First-principles data

ferric titanate (space group No. 36), -1.5% uniaxial strain parallel to [100] by GGA-PBE -> lattice constant a 3.682 Å, unit-cell parameter b 10.07 Å, unit cell dimension c 10.06 Å, calculated density 4.267 g cm⁻³, mean nearest-neighbour distance 1.922 Å, minimum distance from Ti to its nearest neighbors 1.891 Å; vs experiment: unstrained Fe2TiO5 (pseudobrookite, Cmcm): density = 4.39 g/cm³ (calculated from unit cell, X-ray)
Co2PtNi (space group R3m) by GGA-PBEsol -> volume 12 Å³ per atom
SnLi₂ (space group No. 225) by PET-OMAD-S (machine-learned potential) -> lowest zone-center optical phonon frequency (negative if imaginary) 253.0 cm⁻¹
anatase-type tin dioxide, (001) biaxial strain, ε∥ = +2.4%, ε⊥ = 0 by GW (G0W0@PBE) -> calculated band-gap energy 2.6 eV; vs experiment: unstrained SnO2 (tetragonal): band gap = 3.6 eV (bulk value)
ordered LiTa₀.₅Nb₀.₅O₃ (space group No. 12) by MACE-MPA-0 (machine-learned potential) -> highest zone-center phonon frequency of the computed cell 743.9 cm⁻¹, energy relative to the ordered C2 structure 0.337 meV/atom
SnHf₂O₆ (space group No. 164), at a pressure of 5 GPa by GGA-PBEsol -> calculated direct band gap 3.146 eV
aluminum tantalate (space group No. 65), under biaxial strain of -1% in the (100) plane by GGA-PBE -> volume 10 Å³ per atom; vs experiment: unstrained AlTaO4 (C2/m): volume = 11.73 Å³/atom (diffraction)
Li3Al2NiO6 (space group C2/m) by PET-OMat-S (machine-learned potential) -> arithmetic mean of the Voigt and Reuss shear moduli 83.03 GPa, Young's modulus (Voigt–Reuss–Hill average) 206.3 GPa, Poisson's ratio νH in the Hill approximation 0.242, longitudinal wave speed cL in a polycrystal 8.029 km/s, transverse wave speed cT in a polycrystalline solid 4.684 km/s, θD^el 761.2 K
MgZn5O6 (space group P3m1), +3% uniaxial strain along [1-100], other dimensions held by PET-OMat-S+D3(BJ) (machine-learned potential) -> energy difference ΔE with respect to the unstrained lattice 6.316 meV/atom, stress along the uniaxial loading direction (positive for tension) 5.566 GPa
ordered Ga₀.₈In₀.₂N (space group No. 71) by PET-OMat-S (machine-learned potential) -> arithmetic mean of the Voigt and Reuss shear moduli 106.4 GPa, Young's modulus (Voigt–Reuss–Hill average) 267.9 GPa, Poisson's ratio νH in the Hill approximation 0.259, longitudinal wave speed cL in a polycrystal 6.673 km/s, transverse wave speed cT in a polycrystalline solid 3.806 km/s, θD^el 575.4 K
ordered AlSe₀.₅S₀.₅, two-dimensional (2D) nanosheet by r²SCAN -> hole eff. mass (directional harmonic avg.) 3.397 m₀, in-plane ⟨Y2D⟩ 81.53 N/m
kappa-AlCo₃C by GGA-PBEsol (remark: doubtful) -> DOS near EF (about ±0.2 eV) 0.507 states/eV per atom
ordered InP₀.₇₅Sb₀.₂₅ (space group No. 38) by GFN1-xTB (tight binding) -> lowest zone-center optical phonon frequency (negative if imaginary) -31.51 cm⁻¹
Cs2ClBr (space group P4/mmm) by GGA-PBE -> enthalpy of formation -1.9 eV atom⁻¹
zinc-blende HgSe (space group F-43m) by GGA-PBEsol (remark: without LO-TO splitting) -> top zone-centre optical mode 124 cm⁻¹; vs experiment: highest zone-centre phonon = 132 cm⁻¹ (far-infrared reflectivity)
BaAg2ZrTe4 (space group Cmm2) by B3LYP -> calculated band-gap energy 2.4 eV